With DFT-LDA, we obtain for trigonal PbGe3C2 in P3m1 (P = 5 GPa) a volume of 16.0 Å3/atom.

Calculations on orthorhombic Hf3WO8 in Immm with r²SCAN (remark: doubtful) yield a volume of 12.3 Å3/atom.

Calculations on Cs2Cd2SSe2 in C2/m (+2% biaxial strain in the (100) plane) with HSE yield a volume of 35.2 Å3/atom.

With vdW-DF2, we obtain for trigonal In4P2AsSb in P3m1 a volume of 32.3 Å3/atom.

Calculations on Al2NP in R3m (at 2.5 GPa) with HSE yield a volume of 14.6 Å3/atom.

With LAK, we obtain for AlGe2Sb in I-42d (-0.8% biaxial strain in the (001) plane) a volume of 27.5 Å3/atom.

Calculations on MgTlP in P4/nmm with DFT-LDA (remark: doubtful: it relaxed to a cell whose proportions differ from the given one's by over 8%) yield a volume of 21.9 Å3/atom.

Calculations on trigonal WTaC2 in P-3m1 with r²SCAN yield a volume of 10.7 Å3/atom.

Calculations on monoclinic Sn4PbGeS2Te4 in Cm with PET-OMat-S (machine-learned potential) yield a volume of 30.5 Å3/atom.

Calculations on hexagonal Nb4N2SnS in P-6m2 with HSE12+SOC yield a volume of 14.5 Å3/atom.

With DFT-LDA, we obtain for tetragonal Mg4CuGa in I422 (+3% (100) biaxial strain) a volume of 18.4 Å3/atom.

Calculations on monoclinic ordered Mg0.25Zn0.75Te in Pm with GGA-PBEsol yield a volume of 29.2 Å3/atom.

With PET-OMat-S (machine-learned potential), we obtain for orthorhombic BaCaZn2Ge2 in Imm2 a volume of 25.6 Å3/atom.

With PET-OMAD-S (machine-learned potential), we obtain for PdSn2 in Fm-3m (-3% uniaxial strain along [001]) a volume of 22.1 Å3/atom. Experimentally, unstrained PdSn2 (I41/acd) has a volume of 21.37 Å³/atom (diffraction).

Calculations on tetragonal ZrWMo2Si8 in P4/mmm with GGA-PBEsol yield a volume of 14.0 Å3/atom.

Calculations on hexagonal AlNb2B6 in P6/mmm with HSEsol yield a volume of 8.7 Å3/atom.

Calculations on monoclinic Sr4MnCuO6 in C2/m with GGA-PBEsol yield a volume of 14.3 Å3/atom.

Calculations on tetragonal GaRh3 in I4/mmm with optPBE-vdW yield a volume of 14.2 Å3/atom.

Calculations on cubic Cu3PTe4 in P-43m with vdW-DF3-opt1 yield a volume of 25.7 Å3/atom.

With GGA-PBEsol, we obtain for monoclinic Cd2Ge2PAs3 in C2 a volume of 24.2 Å3/atom.

With GGA-PBEsol, we obtain for trigonal LiIrTe2 in P-3m1 a volume of 21.1 Å3/atom.

With r²SCAN, we obtain for rhombohedral AlZn3 in R-3m (+3% (0001) biaxial strain) a volume of 15.2 Å3/atom.

With GFN1-xTB (tight binding), we obtain for NiAs-type AlAs (uniaxial strain ε = +2% along [0001]) (remark: doubtful: it relaxed to a cell whose proportions differ from the given one's by over 8%) a volume of 16.9 Å3/atom. Experiment gives unstrained AlAs (F-43m) a volume of 22.67 Å³/atom (diffraction).

With PET-MAD-S 1.6 (machine-learned potential), we obtain for orthorhombic BaSnZnSb2 in Cmc21 a volume of 31.2 Å3/atom.

With AM05, we obtain for trigonal AgSnGaF6 in P312 (P = 5 GPa) a volume of 14.1 Å3/atom.

With DFT-LDA, we obtain for B2 PdAl in Pm-3m a volume of 13.7 Å3/atom.

With optB86b-vdW, we obtain for tetragonal Hf2MoIn in P4/mmm (P = 6 GPa) a volume of 18.9 Å3/atom.

Calculations on Mg3Sc4Ir in P4/mmm with BEEF-vdW yield a volume of 21.7 Å3/atom.

With HSE, we obtain for monoclinic Ag2SiS3 in Cc a volume of 21.5 Å3/atom.

With r²SCAN, we obtain for rhombohedral BaTiO3 (+3% (10-10) biaxial strain) a volume of 13.6 Å3/atom. Measurements on unstrained BaTiO3 (R3m) find a volume of 12.84 Å³/atom (diffraction).

Calculations on tetragonal SrCdO2 in P4/mmm with MACE-MPA-0 (machine-learned potential) yield a volume of 15.6 Å3/atom.

With HSE, we obtain for Ru4CuPtAl6 in C2/m a volume of 13.2 Å3/atom.